Calculated properties

- ScGaZnO4 (space group R3m): PET-MAD-S 1.6+D3(BJ) (machine-learned potential) frequency of the lowest Γ-point optical mode (negative values denote imaginary frequencies) 103.0 cm-1
- HfWO5 (space group Pmn21): PBE electron band mass 0.76 m₀
- beryllium (Be) (space group P63/mmc): r2SCAN mean atomic volume 8.0 Å3/atom; vs observed: volume 8.11 Å³/atom (diffraction)
- ilmenite-type manganese metastannate: rigid-ion Morse (force field) mean atomic volume 12.2 Å3/atom; vs observed: volume 12.02 Å³/atom (diffraction)
- Pd2RuNiGe2 (space group P-6m2): PBEsol mean density of states in a window of roughly ±0.2 eV centred on E_F 0.556 states/eV per atom
- Hf3MoN4 (space group Imm2): LDA E_f -1.77 eV/atom
- SiGe5N8 (space group Pm), +0.8% biaxial strain in the (001) plane: PBEsol E(ε) − E(0) 1.472 meV/atom, half-trace of the in-plane stress tensor (compression negative) 2.812 GPa
- SbNbH8 (space group Cmmm): optB88-vdW E_f 0.40 eV/atom
- ordered SnS0.5Se0.5 (space group R-3m), R-3m order with 12% unlike pairs: PBEsol cell parameter a 4.135 Å, cell parameter along the c axis 80.92 Å, density 5.795 g/cm^3, average distance from each atom to its closest neighbor 2.918 Å
- CdZn2S2Se (space group P3m1), +2.4% biaxial strain in the (0001) plane, other dimensions held: PBE calculated lowest direct bandgap 0.741 eV
- orthorhombic MgGeN2 (space group Pna21): PBE (remark: without LO-TO splitting) highest optical phonon frequency at Γ 747 cm-1
- ordered Ga0.5Al0.5N (space group P3m1), at 0.5 GPa: B3LYP calculated bandgap 4.40 eV
- HgZnO2 (space group R3m): SevenNet-l3i5 (machine-learned potential) (remark: without LO-TO splitting) highest optical phonon frequency at Γ 520 cm-1
- Sr2H3I (space group P-3m1), +1% uniaxial strain along [1-100]: PBE (remark: doubtful) electron band mass 0.57 m₀
- wurtzite cadmium sulphide (space group P63mc), -1% uniaxial strain along [11-20]: PBEsol frequency of the lowest Γ-point optical mode (negative values denote imaginary frequencies) 42.23 cm-1
- strontium aluminum tantalate (Sr2AlTaO6) (space group P4/mmm), -0.75% biaxial strain in the (110) plane: r2SCAN (remark: doubtful) harmonic mean of the directional hole effective masses 1.380 m₀